{"formula": "Au3Bi4Ce3", "sg": "#220", "xc": "r2SCAN+rVV10", "remark": "the magnetic order is undecided", "net spin moment [μ_B/atom]": 0.3}
{"formula": "Ba2Hf2O9SnSr", "sg": "#164", "xc": "r2SCAN", "average volume per atom [Å^3/atom]": 14}
{"formula": "C6SbY2", "sg": "#164", "xc": "r2SCAN+rVV10", "net spin moment [μ_B/atom]": 0.0}
{"formula": "BBaHgO3", "sg": "#12", "xc": "HSE06", "calculated min. direct gap [eV]": 3.86}
{"formula": "Sr2FeRuO6", "sg": "I4/m", "xc": "r2SCAN+U", "theoretical density [g cm⁻³]": 5.89, "energy relative to competing phases [meV atom⁻¹]": -59}
{"formula": "B2Be3Si", "sg": "#115", "xc": "r2SCAN", "average volume per atom [Å^3/atom]": 9}
{"formula": "GeLiP", "sg": "#186", "xc": "rev-vdW-DF2", "theoretical density [g cm⁻³]": 3.28, "energy relative to competing phases [meV atom⁻¹]": 44}
{"formula": "MoSb2Ti5", "sg": "#140", "xc": "r2SCAN", "net spin moment [μ_B/atom]": 0.0}
{"formula": "F6Pb2Sn", "sg": "#42", "xc": "r2SCAN", "net spin moment [μ_B/atom]": 0.0}
{"formula": "NaPRu", "sg": "#129", "xc": "r2SCAN", "G [GPa]": 44, "tensile modulus [GPa]": 111}
{"formula": "OV", "sg": "#194", "xc": "r2SCAN+U", "calculated min. direct gap [eV]": 2.54}
{"formula": "Fe3P", "sg": "#225", "xc": "r2SCAN", "average volume per atom [Å^3/atom]": 11}
{"formula": "pirquitasite (Ag2S4SnZn)", "sg": "#82", "xc": "HSE06 with spin-orbit coupling", "calculated band gap [eV]": 1.6}
{"formula": "β-W", "xc": "r2SCAN", "average volume per atom [Å^3/atom]": 16, "experiment": "volume 16.42 Å³/atom (diffraction)"}
{"formula": "F4LiTm", "sg": "#11", "xc": "r2SCAN", "average volume per atom [Å^3/atom]": 11}
{"formula": "BrClOV", "sg": "#5", "xc": "r2SCAN+rVV10", "E_f [eV/atom]": -1.8}